Calculated properties

According to DFT (r2SCAN), a neutral Se vacancy in Pd7Se2 in P21/c (Se-rich) has an energy of formation of 1.89 eV.
At the DFT (r2SCAN) level, SnInCdNi₉N₃ (0001) in R3m, rhombohedral shows a ΔE_H* (r2SCAN) of -1.23 eV.
According to DFT (r2SCAN), monoclinic Ni₄B₃ (112̄) (ISPIN = 1) has a specific surface energy of 2.11 J/m2.
According to DFT (r2SCAN), AlMn₄B₅ in Pmmm, orthorhombic has a maximum magnetic moment on an individual atom of 2.27 Bohr magnetons, a saturation magnetisation μ_0M_s of 0.00 T, a magnitude of the spin polarization at the Fermi level of 0.00 % and an energy of the lowest non-ferromagnetic order relative to the ferromagnetic state of -114 meV per magnetic atom.
According to r²SCAN+rVV10, La₂Se₂S in Pnma, orthorhombic has an average volume per atom of 27.0 Å³/atom.
At the r²SCAN+U level, TiW3O5(PO4)4 in Pc (no spin) shows a heat of formation of -2.41 eV atom⁻¹.
According to hybrid DFT (HSE06), LaOI in P4/nmm, tetragonal has a calculated direct band gap of 4.70 eV. Measurements on it find a band gap of 4.82 eV (powder, diffuse reflectance).
According to DFT (r2SCAN), Sr₅Ge₂Po₂ in Cmce, orthorhombic has a bulk modulus K of 34 GPa.